{"formula": "AlBPSb", "sg": "P3m1", "xc": "LDA", "calculated electronic band gap [eV]": 0.63}
{"formula": "ordered CdS0.5Se0.5", "sg": "P-4m2", "case": "uniaxially strained by +1% along [001]", "xc": "GLLB-SC", "calculated electronic band gap [eV]": 1.79}
{"formula": "BeZnSeTe", "sg": "R3m", "xc": "HSE06@PBE", "calculated electronic band gap [eV]": 2.33}
{"formula": "GaAl2N3", "sg": "I-4m2", "measured": "GaAl2N3 (alloy, P63mc): band gap 4.87 eV (film, optical transmittance and reflectance)", "xc": "HSE06@PBE", "calculated electronic band gap [eV]": 4.53}
{"formula": "PbFBr", "sg": "P4/nmm", "case": "lattice fixed to that of BaFBr", "xc": "LDA (VWN)", "calculated electronic band gap [eV]": 2.19}
{"formula": "hexagonal Li3P", "sg": "P63/mmc", "case": "under biaxial strain of +2% in the (0001) plane, other dimensions fixed", "xc": "GW (G₀W₀@PBE)", "calculated electronic band gap [eV]": 1.55}
{"formula": "ordered Sc0.5In0.5N", "sg": "P4/mmm", "case": "under +5.4% shear between [001] and [110]", "xc": "HSE06", "calculated electronic band gap [eV]": 1.46}
{"formula": "hexagonal ZnSe", "measured": "band gap 2.83 eV (wurtzite)", "xc": "GW (G₀W₀@PBE)", "calculated electronic band gap [eV]": 2.35}
{"formula": "AlVC2", "sg": "R-3m", "xc": "PBEsol", "calculated electronic band gap [eV]": 0.00}
{"formula": "CdCuSi", "sg": "P63/mmc", "xc": "PBEsol", "calculated electronic band gap [eV]": 0.00}
{"formula": "rutile GeO2", "sg": "P42/mnm", "measured": "band gap 4.68 eV (rutile, 10 K, optical absorption)", "xc": "HSE06@PBE", "calculated electronic band gap [eV]": 3.41}
{"formula": "W2IrCu", "sg": "Pmm2", "case": "on the lattice of W2IrPt", "xc": "r2SCAN", "calculated electronic band gap [eV]": 0.00}
{"formula": "HfZrTi2N2", "sg": "Amm2", "xc": "PBEsol", "calculated electronic band gap [eV]": 0.00}
{"formula": "RbO3Cl", "sg": "R3m", "xc": "GW (G₀W₀@PBE)", "remark": "doubtful: the step to a band edge, which was taken from another method's bands, may not hold here", "calculated electronic band gap [eV]": 8.72}
{"formula": "InBN2", "sg": "P-4m2", "xc": "WC", "calculated electronic band gap [eV]": 0.88}
{"formula": "zinc-blende GaP", "sg": "F-43m", "measured": "band gap 2.26 eV (300 K)", "xc": "GW (G₀W₀@PBEsol)", "calculated electronic band gap [eV]": 2.05}
{"formula": "cubic Li2S", "xc": "PBE", "calculated electronic band gap [eV]": 3.39}
{"formula": "B1 CaSe", "case": "uniaxial strain ∥ [001]: +2.25%, transverse dimensions constant", "measured": "unstrained CaSe (Fm-3m): band gap 3.85 eV", "xc": "GW (G₀W₀@PBE)", "calculated electronic band gap [eV]": 3.65}
{"formula": "TiNb2N3", "sg": "P-6m2", "case": "lattice fixed to that of TiW2N3", "xc": "PBEsol", "calculated electronic band gap [eV]": 0.00}
{"formula": "CaC2-type BaO2", "xc": "PBEsol", "calculated electronic band gap [eV]": 2.10}
{"formula": "2H-AgGaO2", "sg": "P63/mmc", "measured": "AgGaO2 (β, cristobalite type): band gap 2.18 eV", "xc": "r2SCAN0", "calculated electronic band gap [eV]": 3.16}
{"formula": "rock-salt PbS", "measured": "band gap 0.41 eV (bulk)", "xc": "GW (G₀W₀@PBE)", "calculated electronic band gap [eV]": 0.71}
{"formula": "MgAl2O4 spinel", "xc": "HSE06@PBE", "calculated electronic band gap [eV]": 7.08}
{"formula": "tetragonal TiH2", "case": "under +1.12% shear between [001] and [110]", "measured": "unstrained TiH2 (phase not stated): band gap 0 eV (a metal, no gap)", "xc": "PBE", "calculated electronic band gap [eV]": 0.00}